DFT results

Task: estimate the DFT (PBEsol) result for tetragonal GeSc2Se2Te2 in I-4m2.
Answer: lattice parameter along the a axis 5.588 Å, cell parameter along the c axis 11.41 Å, density 5.365 g/cm^3, ⟨d_NN⟩ 2.767 Å, minimum distance from Sc to its nearest neighbors 2.728 Å and d_max from Sc to its first coordination shell 2.816 Å

In the lab, unstrained SnMnNi2 (Fm-3m) shows a = 6.053 Å (X-ray diffraction).
Task: estimate the DFT (PBEsol) result for L21 SnMnNi2 ((111) biaxial strain, ε = -0.8%).
Answer: lattice parameter along the a axis 5.940 Å, density 9.226 g/cm^3, ⟨d_NN⟩ 2.562 Å, minimum distance from Sn to its nearest neighbors 2.567 Å, d_max from Sn to its first coordination shell 2.586 Å and relative change in the (111) interplanar spacing 0.599 %

Task: estimate the DFT (r2SCAN) result for rhombohedral WZr4C5 in R-3m ((0001) biaxial strain, ε = +1%).
Answer: lattice parameter along the a axis 3.306 Å, cell parameter along the c axis 39.94 Å, density 8.020 g/cm^3, ⟨d_NN⟩ 2.312 Å, minimum distance from C to its nearest neighbors 2.240 Å and d_max from C to its first coordination shell 2.362 Å

Q: What does DFT (PBEsol) give for Co6Pd in C2/m (-1% biaxial strain in the (100) plane)?
A: The lattice parameter along the a axis is 7.984 Å, the b lattice parameter is 3.501 Å, the cell parameter along the c axis is 5.536 Å, the density is 9.959 g/cm^3, the ⟨d_NN⟩ is 2.412 Å and the minimum distance from Pd to its nearest neighbors is 2.518 Å.

Q: What does PBE+U give for K2FeSi2O6 in C2221?
A: The lattice parameter along the a axis is 6.610 Å, the b lattice parameter is 9.996 Å and the cell parameter along the c axis is 10.38 Å.

Q: What does DFT (PBE) give for trigonal ordered Hg0.25Zn0.75S in P3m1 ((0001) biaxial strain, ε = -0.75%)?
A: The lattice parameter along the a axis is 3.899 Å, the cell parameter along the c axis is 13.08 Å, the density is 5.062 g/cm^3, the ⟨d_NN⟩ is 2.378 Å, the minimum distance from S to its nearest neighbors is 2.344 Å and the d_max from S to its first coordination shell is 2.540 Å.

When unstrained InCuSe2 (chalcopyrite, I-42d) is measured, the density is 5.77 g/cm³.
Task: estimate the DFT (PBEsol) result for rhombohedral InCuSe2 in R3m (+2% uniaxial deformation along [11-20]).
Answer: lattice parameter along the a axis 4.063 Å, cell parameter along the c axis 19.93 Å, density 5.791 g/cm^3, ⟨d_NN⟩ 2.453 Å, minimum distance from Cu to its nearest neighbors 2.396 Å and d_max from Cu to its first coordination shell 2.484 Å

Task: estimate the DFT (PBE) result for Sc2InAlN4 in Cmmm (+2% uniaxial strain along [100]).
Answer: lattice parameter along the a axis 6.455 Å, b lattice parameter 8.928 Å, cell parameter along the c axis 3.141 Å, density 5.280 g/cm^3, ⟨d_NN⟩ 2.185 Å and minimum distance from In to its nearest neighbors 2.299 Å

Task: estimate the DFT (PBE) result for SnSi2Ge3 in Imm2.
Answer: lattice parameter along the a axis 4.095 Å, b lattice parameter 12.29 Å, cell parameter along the c axis 5.809 Å, density 4.463 g/cm^3, ⟨d_NN⟩ 2.463 Å and minimum distance from Sn to its nearest neighbors 2.626 Å

Task: estimate the PBE+U result for RbNiF4 in Pmmn.
Answer: lattice parameter along the a axis 7.656 Å, b lattice parameter 7.658 Å and cell parameter along the c axis 6.244 Å

Task: estimate the DFT (PBEsol) result for In2Ga3As5 in I-4m2 (+2.25% uniaxial strain along [110]).
Answer: lattice parameter along the a axis 4.151 Å, cell parameter along the c axis 29.02 Å, density 5.404 g/cm^3, ⟨d_NN⟩ 2.506 Å, minimum distance from Ga to its nearest neighbors 2.478 Å and d_max from Ga to its first coordination shell 2.486 Å

Measurements on AlScO3 (perovskite, Pnma) at ambient pressure find a density of 4.28 g/cm³.
Q: What does DFT (PBEsol) give for rhombohedral AlScO3 in R32 (at 4 GPa)?
A: The lattice parameter along the a axis is 5.042 Å, the cell parameter along the c axis is 13.46 Å, the density is 4.032 g/cm^3, the ⟨d_NN⟩ is 1.943 Å, the minimum distance from Al to its nearest neighbors is 1.898 Å and the d_max from Al to its first coordination shell is 1.981 Å.

Q: What does DFT (PBEsol) give for orthorhombic AgCoSi2 in Pmc21?
A: The lattice parameter along the a axis is 3.351 Å, the b lattice parameter is 6.092 Å, the cell parameter along the c axis is 5.376 Å, the density is 6.748 g/cm^3, the ⟨d_NN⟩ is 2.320 Å and the minimum distance from Co to its nearest neighbors is 2.250 Å.

Measurements on MnS2 (hauerite, Pa-3) find a density of 3.5 g/cm³ (specific gravity of natural mineral).
Q: What does DFT (PBEsol) give for cubic MnS2 in Fd-3m?
A: The lattice parameter along the a axis is 9.374 Å, the density is 3.841 g/cm^3 and the ⟨d_NN⟩ is 2.309 Å.

Q: What does DFT (PBEsol) give for rhombohedral AlHf5SiC3 in R3m ((0001) biaxial strain, ε = +1%)?
A: The lattice parameter along the a axis is 3.290 Å, the cell parameter along the c axis is 48.90 Å, the density is 10.69 g/cm^3, the ⟨d_NN⟩ is 2.385 Å, the minimum distance from Al to its nearest neighbors is 2.982 Å and the d_max from Al to its first coordination shell is 3.290 Å.

Task: estimate the DFT (LDA) result for monoclinic Al8ScEu in C2/m (-2.25% uniaxial deformation along [010]).
Answer: lattice parameter along the a axis 12.10 Å, b lattice parameter 4.152 Å, cell parameter along the c axis 7.926 Å, density 3.637 g/cm^3, ⟨d_NN⟩ 2.642 Å and minimum distance from Eu to its nearest neighbors 3.216 Å